1. La₂O₂Se (lanthanum oxyselenide) [P3̄m1, trigonal], biaxial ε_∥ = +1%, (101̄0) plane: PBEsol theoretical electronic band gap 2.25 eV
2. NiSi2 [Fm-3m], +2% biaxial strain in the (111) plane: rSCAN average volume per atom 13.4 Å³ per atom; vs observed: unstrained NiSi2 (Fm-3m): volume 13.17 Å³/atom (diffraction)
3. ordered In₀.₅Ga₁.₅O₃ [Cm, monoclinic], [100] axis strained uniaxially by -1%: GLLB-SC (remark: doubtful) direction-averaged hole mass m_h (harmonic mean) 3.987 m0
4. YTiAl₂O₆ [I4̄2m, tetragonal], cell parameters taken from YLuAl₂O₆: rVV10+U magnetization M 0.10 Bohr magnetons per atom
5. ScZnAlO₄ [R3m, rhombohedral], biaxial ε_∥ = +1%, (0001) plane: PET-OMAD-S (machine-learned potential) energy relative to the unstrained structure 1.980 meV atom⁻¹, average of the two in-plane principal stresses (tension taken as positive) 2.883 GPa
6. Li₃In [Fm3̄m, cubic]: SCAN average volume per atom 18.1 Å³ per atom
7. InPS4 [I-4], +2% biaxial strain in the (001) plane: PBE lowest q = 0 optical phonon frequency ν_opt (minus sign if imaginary) 74.98 cm-1, average electronic part of the relative permittivity 5.267, polarization-averaged long-wavelength refractive index 2.295, birefringence (n_e − n_o) 0.058; vs observed: unstrained InPS4 (I-4): refractive index 2.4159 (at 643.8 nm, along c)
8. Na2PO8Br [P3]: PBEsol (remark: doubtful) formation energy -0.92 eV per atom